DFT results

## (100)-oriented SnSi2Ge3 surface (space group I-4m2), hydrogen-terminated film, 8.2 Å thick
DFT (PBEsol) results
conduction band minimum below the vacuum level: 3.57 eV

## wurtzite MgTe (space group P63mc), (11-20) surface, 13.7 Å film
r2SCAN meta-GGA results
conduction band minimum below the vacuum level: 2.88 eV

## (110)-oriented zinc blende Si0.5Ge0.5 surface, hydrogen-terminated film, 11.9 Å thick
r2SCAN meta-GGA results
conduction band minimum below the vacuum level: 3.40 eV

## orthorhombic GeS, freestanding sheet, 4 monolayers
DFT-LDA results
conduction band minimum below the vacuum level: 3.79 eV
observed: GeS (Pnma): electron affinity = 4.11 eV (photoemission ionisation energy minus band gap)

## TiO2(B) (space group C2/m), (100) surface, 17.6 Å film
HSE06 hybrid DFT results
conduction band minimum below the vacuum level: 4.20 eV
observed: TiO2 (phase not stated): electron affinity = 3.9 eV

## wurtzite AlAs (space group P63mc), (11-20) surface, 4.0 Å film
DFT (PBE) results
conduction band minimum below the vacuum level: 3.70 eV
observed: AlAs (F-43m): electron affinity = 3.5 eV (300 K)

## (100)-oriented Rb2SnO2 surface (space group P212121), d_slab = 8.8 Å
r2SCAN+D3(BJ) results
conduction band minimum below the vacuum level: 0.52 eV

## (010)-oriented MgSiP2 surface (space group Pna21), d_slab = 4.0 Å
DFT-LDA results
conduction band minimum below the vacuum level: 4.29 eV

## (010)-oriented ordered GaAs0.5P0.5 surface (space group Cm), d_slab = 5.9 Å
HSE06@PBE results
conduction band minimum below the vacuum level: 4.30 eV

## (110)-oriented ordered Cs0.5K0.5F surface (space group P4/mmm), d_slab = 8.8 Å
RPBE results
conduction band minimum below the vacuum level: 0.85 eV

## (10-10)-oriented Al5InN6 surface (space group P31m), d_slab = 14.4 Å
r2SCAN meta-GGA results
conduction band minimum below the vacuum level: 3.34 eV

## (101)-oriented t-ZrO2 surface, d_slab = 14.7 Å
r2SCAN meta-GGA results
conduction band minimum below the vacuum level: 2.88 eV
observed: ZrO2 (phase not stated): electron affinity = 2.4 eV

## (100)-oriented ordered AlP0.8As0.2 surface (space group I-4), d_slab = 8.7 Å
DFT (PBEsol) results
conduction band minimum below the vacuum level: 4.73 eV

## (100)-oriented SnSi2CGe2 surface (space group Imm2), d_slab = 3.8 Å
rev-vdW-DF2 results
conduction band minimum below the vacuum level: 4.22 eV

## (11-20)-oriented KYF4 surface (space group R-3m), d_slab = 7.9 Å
DFT (PBEsol) results
conduction band minimum below the vacuum level: 1.16 eV

## SO6I2 (space group C2/c), freestanding sheet, 1 ML
PBE+D3(BJ) results
conduction band minimum below the vacuum level: 5.26 eV

## ScBiSb2Te6, freestanding sheet
HSE06 hybrid DFT results
remark: doubtful
conduction band minimum below the vacuum level: 3.88 eV

## (001)-oriented tetragonal BaO2 surface (space group I4/mmm), d_slab = 6.9 Å
r2SCAN meta-GGA results
conduction band minimum below the vacuum level: 1.63 eV

## CrBr3 (space group R-3), freestanding sheet, 2 monolayers
vdW-DF2 results
conduction band minimum below the vacuum level: 5.23 eV

## (010)-oriented ordered Sn0.5Ge0.5Te surface (space group Cm), d_slab = 6.4 Å
DFT (PBEsol) results
conduction band minimum below the vacuum level: 4.25 eV

## (0001)-oriented Na3As-type Na3P surface, d_slab = 8.8 Å
HSE03 results
conduction band minimum below the vacuum level: 2.04 eV

## (110)-oriented HfSiTe4 surface (space group Cmc21), d_slab = 11.4 Å
HSE06 hybrid DFT results
conduction band minimum below the vacuum level: 4.15 eV

## MoW2S3Se3, freestanding sheet
HSEsol results
remark: doubtful
conduction band minimum below the vacuum level: 4.10 eV

## (100)-oriented ordered AlP0.4As0.6 surface (space group I-4m2), d_slab = 5.9 Å
DFT (PBEsol) results
conduction band minimum below the vacuum level: 5.21 eV

## ordered Hf0.75Ti0.25S2 (space group P2/m), freestanding sheet, 1 ML
r2SCAN+D3(BJ) results
conduction band minimum below the vacuum level: 5.60 eV

## SnBeS2 (space group Cm), freestanding sheet, 4 monolayers
DFT-LDA results
remark: doubtful
conduction band minimum below the vacuum level: 5.03 eV

## (11-20)-oriented ordered InP0.5As0.5 surface (space group R3m), d_slab = 8.6 Å
PBE+D4 results
conduction band minimum below the vacuum level: 4.00 eV

## (010)-oriented ordered PbS0.8Te0.2 surface (space group C2/m), d_slab = 8.6 Å
r2SCAN meta-GGA results
conduction band minimum below the vacuum level: 3.33 eV

## (10-10)-oriented 2H-SiC surface (space group P63mc), hydrogen-terminated film, 10.7 Å thick
HSE06@PBE results
conduction band minimum below the vacuum level: 1.83 eV

## (100)-oriented MgGeO3 surface (space group C2/m), d_slab = 21.3 Å
DFT-LDA results
conduction band minimum below the vacuum level: 4.80 eV

## PbSb2O6-type SrSb2O6 (space group P-31m), (10-11) surface, 10.5 Å film
DFT (PBEsol) results
conduction band minimum below the vacuum level: 4.74 eV

## (11-20)-oriented PbCdSnTe3 surface (space group P3m1), d_slab = 8.8 Å
AM05 results
conduction band minimum below the vacuum level: 3.97 eV